Computed values

L11 CoPt [R-3m] was studied in DFT-PBEsol, where its volume equals 13.1 Å³/atom. When CoPt (P4/mmm) is measured, the volume is 13.34 Å³/atom (diffraction).
Within PET-OMat-S (machine-learned potential), HfTiSi<sub>2</sub> [Pmc2<sub>1</sub>] is found to have a volume of 16.1 Å³/atom.
frankdicksonite (BaF<sub>2</sub>) was studied in DFT-PBE, where its volume equals 20.6 Å³/atom. In the lab, it shows a volume of 19.86 Å³/atom (diffraction).
MgIn<sub>2</sub>SnN<sub>4</sub> [Pm] was studied in MACE-MPA-0 (machine-learned potential), where its volume equals 15.2 Å³/atom.